First-principles data

Formula  Space group  Case  Method  Remark  Result  experiment
hexagonal Zr4ZnC2Sb  P-6m2  -  r2SCAN meta-GGA  -  calculated band gap 0.00 eV  -
trigonal HgBiAs  P3m1  -  r2SCAN meta-GGA  -  lattice constant a 4.151 Å; lattice constant c 5.844 Å; density 9.227 g/cm³; mean distance to the nearest neighbour 2.923 Å; mean distance from Hg to its 6 nearest neighbours 3.239 Å  -
rhombohedral Al5N2P3  R3m  -2.4% uniaxial strain along [11-20]  HSE06 hybrid DFT  -  calculated band gap 0.36 eV  -
orthorhombic PtPd5  Cmmm  -  HSE06 hybrid DFT  -  lowest optical phonon at the zone centre (negative if imaginary) 100.1 cm⁻¹  -
monoclinic Ca2SiO4  C2/c  -  DFT (PBEsol)  -  volume 13.4 Å³/atom  Ca2SiO4 (P21/c): volume 12.24 Å³/atom (diffraction)
tetragonal Zr2Bi  I4/mmm  -  HSE06 hybrid DFT  -  lowest optical phonon at the zone centre (negative if imaginary) 51.79 cm⁻¹  -
rhombohedral Sc4Au3In  R-3m  -  r²SCAN+SOC  -  volume 20.0 Å³/atom  -
spinel CdIn2O4  -  +2.4% biaxial strain in the (111) plane  HSE06 hybrid DFT  -  volume 14.2 Å³/atom  unstrained CdIn2O4 (Fd-3m): volume 13.75 Å³/atom (diffraction)
triclinic Sc4Al3GaO12  P-1  -  HSE06 hybrid DFT  -  lowest optical phonon at the zone centre (negative if imaginary) 133.8 cm⁻¹  -
monoclinic ZrPtSSe3  Pm  -  r²SCAN+D3(BJ)  -  hole mass (harmonic mean over directions) 0.520 m_e  -
tetragonal BaTi2P2  I4/mmm  -  AM05  -  volume 21.3 Å³/atom  -
ZrCuSi2  P4/nmm  on the lattice of ZrCuGe2  MACE-MPA-0 (machine-learned potential)  without LO-TO splitting  highest zone-center phonon 274 cm-1  -
monoclinic SrW2O6  C2/m  -1% biaxial strain in the (001) plane  r2SCAN meta-GGA  -  lowest optical phonon at the zone centre (negative if imaginary) 109.3 cm⁻¹  -
rhombohedral Na2SnGeCl6  R3  -  PET-MAD-S 1.6 (machine-learned potential)  -  transverse speed of sound in a polycrystal 1.251 km/s; elastic Debye temperature 132.8 K  -
Na2HgSnCl6  R3  -  DFT (PBEsol)  -  elastic Debye temperature 161.8 K  -
monoclinic HfS3  P2_1/m  +1% uniaxial strain along [100]  PET-OMat-S+D3(BJ) (machine-learned potential)  without LO-TO splitting  highest zone-center phonon 517 cm-1  unstrained HfS3 (P21/m): highest zone-centre phonon 525 cm⁻¹ (Bu diatomic S-S stretch, infrared transmission)
monoclinic BaGeAs2O8  C2/m  -  HSE12s  -  calculated smallest direct gap 5.620 eV  -
rhombohedral BaPtF6  R-3m  -  DFT-LDA  -  formation energy -2.85 eV/atom  -
orthorhombic NbMnAl2  Imm2  -  HSE06 hybrid DFT  -  volume 13.9 Å³/atom  -
Mg2ZnBe3As3H3  R3  -  HSE06 hybrid DFT  -  density of states within about 0.4 eV of the Fermi level 0.065 states/eV per atom; highest zone-centre vibration of the computed cell 1572 cm⁻¹  -
triclinic Zn2SnSiSbAs3  P1  -  DFT (PBEsol)  doubtful: the gap is so narrow that the bands may be inverted  hole mass (harmonic mean over directions) 0.070 m_e  -
hexagonal Ti4Mg3  P6/mmm  on the lattice of Ti4Al3  HSE06 hybrid DFT  -  calculated band gap 0.00 eV  -
orthorhombic HgP2  Pna2_1  -  HSE06 hybrid DFT  -  volume 23.0 Å³/atom  -
tetragonal Ba3SiO5  I4/mcm  -  HSE06 hybrid DFT  -  calculated band gap 5.01 eV  -